Benchmark for NaCuZrS3 (Cmcm)

### Band gap
| source | value | notes |
|---|---|---|
| WC | 0.54 eV | calculated |
| PBE | 0.58 eV | calculated |
| r²SCAN | 0.79 eV | calculated |
| LDA | 0.52 eV | calculated |
| DD-RSH-CAM with spin-orbit coupling | 1.74 eV | calculated |
| MS2 | 0.76 eV | calculated |
| r²SCAN+rVV10 | 0.76 eV | calculated |
| HSE06 | 1.40 eV | calculated |
| DD-PBE0 | 1.20 eV | calculated |
| PBEsol | 0.49 eV | calculated |
| N12 | 0.70 eV | calculated |
| mTASK | 1.23 eV | calculated |
| experiment | 1.4 eV | powder, diffuse reflectance |